First-principles data

HSE06 hybrid DFT run on Cs₂PdBr₂Cl₃ (space group I4/mmm) finished: magnetization M = 0.0 Bohr magnetons per atom
r²SCANh run on In₂HfWO₈ (space group P1) finished: magnetization M = 0.0 Bohr magnetons per atom
r²SCAN+rVV10 run on antimony selenobromide (space group Pnma) finished: magnetization M = 0.0 Bohr magnetons per atom
HSEsol run on CaMg₇Te₁₆O₄₀ (space group P222) finished: magnetization M = 0.0 Bohr magnetons per atom
r²SCAN+U run on MnOF (space group Pmn2₁) finished: magnetization M = 1.3 Bohr magnetons per atom
r2SCAN meta-GGA run on Pd₆Ag₂B (space group P3̄m1) finished: magnetization M = 0.0 Bohr magnetons per atom
r²SCAN+D4 run on C5H4O2S2 (space group P-1) finished: magnetization M = 0.0 Bohr magnetons per atom
DFT (PBE) run on BaCrSe₂ (space group P4/nmm) finished: magnetization M = 0.0 Bohr magnetons per atom
r2SCAN meta-GGA run on BaOs₂P₂ (space group I4/mmm) finished: magnetization M = 0.0 Bohr magnetons per atom
r2SCAN meta-GGA run on EuFe2As2 (space group I4/mmm) finished: magnetization M = 0.0 Bohr magnetons per atom; vs experiment: EuFe2As2 (Fmmm): saturation moment per atom = 1.4 μB (in a saturating field, along c, 2 K, SQUID magnetometry)
r²SCAN+U run on Ba2MnIrO6 (space group P-3m1) finished: magnetization M = 0.0 Bohr magnetons per atom
r²SCAN+rVV10 run on CuNiS₆ (space group Pnn2) finished: magnetization M = 0.0 Bohr magnetons per atom